Computed values

orthorhombic Mg5ZnO6 (space group Cmmm, orthorhombic) by DFT (r2SCAN) => calculated largest spacing between adjacent energy levels near the Fermi level 3.546 eV, calculated occupied-unoccupied gap 3.546 eV
trigonal MgCd5Te6 (space group P3m1, trigonal), zinc replacing cadmium (site 4 of 5), 1-in-15 replacement by r2SCAN+D4 => calculated largest spacing between adjacent energy levels near the Fermi level 1.408 eV, calculated occupied-unoccupied gap 1.408 eV
Mg3ZnO4 (space group P-6m2) by PBE0@PBE => calculated largest spacing between adjacent energy levels near the Fermi level 4.769 eV, calculated occupied-unoccupied gap 4.769 eV
tetragonal hafnium oxide, silicon replacing hafnium, 25% Si doping, +3% biaxial strain in the (001) plane by GW (G₀W₀@PBE) => calculated largest spacing between adjacent energy levels near the Fermi level 5.446 eV, calculated occupied-unoccupied gap 5.446 eV; vs experiment: undoped HfO2 (phase not stated): band gap = 5.93 eV
monoclinic GaAl2PAs2 (space group Cm, monoclinic), neutral phosphorus-on-gallium antisite, supercell size: 36 atoms by DFT (LDA) => calculated largest spacing between adjacent energy levels near the Fermi level 0.496 eV, calculated occupied-unoccupied gap 0.217 eV
rhombohedral ScAlO3 (scandium aluminate) (space group R3c, rhombohedral) by PBE0 => calculated largest spacing between adjacent energy levels near the Fermi level 7.497 eV, calculated occupied-unoccupied gap 7.497 eV
β-Si3N4 (space group P63/m), Bi substituting for Si, 1 in 12 by HSE03 => calculated largest spacing between adjacent energy levels near the Fermi level 2.128 eV, calculated occupied-unoccupied gap 0.000 eV; vs experiment: undoped Si3N4 (amorphous): band gap = 5.0 eV (stoichiometric)
monoclinic Si3Se2O4 (space group C2, monoclinic) by DFT (PBEsol) => calculated largest spacing between adjacent energy levels near the Fermi level 2.416 eV, calculated occupied-unoccupied gap 2.416 eV
rhombohedral MgZnO2 (space group R3m, rhombohedral), aluminum replacing magnesium, Al doping level: 25% by WC => calculated largest spacing between adjacent energy levels near the Fermi level 1.403 eV, calculated occupied-unoccupied gap 0.000 eV; vs experiment: MgZnO2 (alloy, P63mc): band gap = 4.5 eV (film)
rhombohedral AlInO3 (space group R3c, rhombohedral) by hybrid DFT (HSE06) => calculated largest spacing between adjacent energy levels near the Fermi level 4.084 eV, calculated occupied-unoccupied gap 4.084 eV
triclinic Cd5Zn5S2Te8 (space group P1, triclinic), neutral cadmium-site vacancy (site 4 of 5), supercell size: 40 atoms by DFT (r2SCAN) => calculated largest spacing between adjacent energy levels near the Fermi level 0.737 eV, calculated occupied-unoccupied gap 0.000 eV
T2-MgAl2C2, lithium replacing magnesium, 1-in-9 replacement by DFT (LDA) (remark: doubtful: the k-points may have missed a band edge, or a crossing of bands) => calculated largest spacing between adjacent energy levels near the Fermi level 1.857 eV
rhombohedral Al2PAs (space group R3m, rhombohedral), selenium replacing phosphorus (site 1 of 2), 1-in-8 replacement by DFT (PBE) (remark: doubtful) => calculated largest spacing between adjacent energy levels near the Fermi level 0.950 eV
monoclinic Mg3Cd2ZnSe6 (space group Cm, monoclinic), phosphorus replacing selenium (site 5 of 6), P doping level: 16.7% by HSE03 => calculated largest spacing between adjacent energy levels near the Fermi level 1.944 eV, calculated occupied-unoccupied gap 0.000 eV
rhombohedral MgZnGe2O6 (space group R3, rhombohedral) by DFT (r2SCAN) => calculated largest spacing between adjacent energy levels near the Fermi level 3.827 eV, calculated occupied-unoccupied gap 3.827 eV
tetragonal LaAlO3 (lanthanum aluminate) (space group I4/mcm, tetragonal), barium replacing lanthanum, Ba doping level: 12.5% by optB88-vdW => calculated largest spacing between adjacent energy levels near the Fermi level 3.806 eV, calculated occupied-unoccupied gap 0.000 eV; vs experiment: undoped LaAlO3 (perovskite, R-3c): band gap = 5.6 eV